First-principles data

Calculations on tetragonal Sr₂SnZrO₆ (I4/m) with DFT (PBEsol) yield an effective mass of electrons of 0.51 mₑ. With WC, we obtain for tetragonal yttrium tantalate (P4̄m2) (remark: doubtful) an effective mass of electrons of 0.63 mₑ. With PBEsol+D3, we obtain for sphalerite zinc telluride (+3.6% biaxial strain in the (001) plane) an effective mass of electrons of 0.06 mₑ. Experimentally, unstrained ZnTe (F-43m) has an electron mass of 0.12 m_e (average weighted mass). Calculations on rhombohedral GaAlAsSb (R3m) with DFT (PBE) (remark: doubtful: the gap is so narrow that the bands may be inverted) yield an effective mass of electrons of 0.05 mₑ. With DFT (PBEsol), we obtain for TiO2 (Pnma) an effective mass of electrons of 2.17 mₑ. Measurements on TiO2 (anatase, I41/amd) find an electron mass of 1 m_e (single crystal). With rev-vdW-DF2, we obtain for monoclinic YGaAl₄N₆ (Cm) (+1% biaxial strain in the (001) plane, other dimensions held) an effective mass of electrons of 0.29 mₑ. With DFT (r2SCAN), we obtain for BN (P-6m2) (+4.5% biaxial strain in the (0001) plane, other dimensions held) (remark: doubtful) an effective mass of electrons of 0.81 mₑ. Calculations on Mg3Y2As4 (P-43m) (-0.75% biaxial strain in the (001) plane) with mBJ yield an effective mass of electrons of 0.50 mₑ. With DFT (r2SCAN), we obtain for cubic perovskite strontium titanate (at 7.5 GPa) an effective mass of electrons of 0.60 mₑ. Measurements on SrTiO3 (Pm-3m) find an electron mass of 1.5 mₑ (a cyclotron mass, at a low temperature, by quantum oscillations, on electron-doped single crystals). With GLLB-SC, we obtain for hexagonal InGaSe₂ (P6̄m2) (+1.6% biaxial strain in the (0001) plane) an effective mass of electrons of 0.12 mₑ. Calculations on monoclinic GaAl₂N₃ (Cm) with DFT (PBE) yield an effective mass of electrons of 0.26 mₑ. With r2SCAN+rVV10, we obtain for orthorhombic Pb₂SbTaO₆ (Pmm2) an effective mass of electrons of 0.51 mₑ. With rev-vdW-DF2, we obtain for orthorhombic ZnSnO₂ (Imma) an effective mass of electrons of 0.26 mₑ. With DFT (r2SCAN), we obtain for a sheet of Bi5SbSeTe8 an effective mass of electrons of 0.11 mₑ. Calculations on tetragonal PbAl₂HfO₆ (P4/mmm) with DFT (PBEsol) yield an effective mass of electrons of 0.48 mₑ. With DFT (PBEsol), we obtain for rhombohedral Cd₂SSe (R3m) an effective mass of electrons of 0.08 mₑ.